Calculated properties

Task: estimate the DFT (r2SCAN) result for SrGa2Sn2 (I4/mmm).
Answer: mean atomic volume 25.9 A^3/atom

Task: estimate the DFT (r2SCAN) result for Ba12Ag5In (Immm).
Answer: mean atomic volume 43.8 A^3/atom

Q: What does DFT (r2SCAN) give for Mg3NbIr4 (P4/mmm)?
A: The mean atomic volume is 15.0 A^3/atom.

Q: What does DFT (r2SCAN) give for MgTaPd6 (P4/mmm)?
A: The mean atomic volume is 15.2 A^3/atom.

Task: estimate the r2SCAN+rVV10 result for Rb2PaBr2Cl4 (I4/mmm).
Answer: mean atomic volume 32.6 A^3/atom

Task: estimate the DFT (r2SCAN) result for Zr2Nb4Ge3C3 (C2/c).
Answer: mean atomic volume 15.0 A^3/atom

Task: estimate the DFT (r2SCAN) result for Ni3Co3Te8 (R-3m).
Answer: mean atomic volume 21.1 A^3/atom

Task: estimate the DFT (r2SCAN) result for YPt4Ga2 (P42/mnm).
Answer: mean atomic volume 17.1 A^3/atom

Task: estimate the DFT (r2SCAN) result for Pd6BiSe (R-3m).
Answer: mean atomic volume 16.6 A^3/atom

Task: estimate the DFT (r2SCAN) result for Na4Au2BiP (Amm2).
Answer: mean atomic volume 24.1 A^3/atom

Q: What does r2SCAN+rVV10 give for CsOH·3H2O (P21/c)?
A: The mean atomic volume is 10.2 A^3/atom.
Experimentally, CsOH·3H2O (P21/c) has a volume of 10.76 Å³/atom (diffraction).

Task: estimate the r2SCAN+rVV10 result for KTl3Np2Te6 (C2/m).
Answer: mean atomic volume 35.7 A^3/atom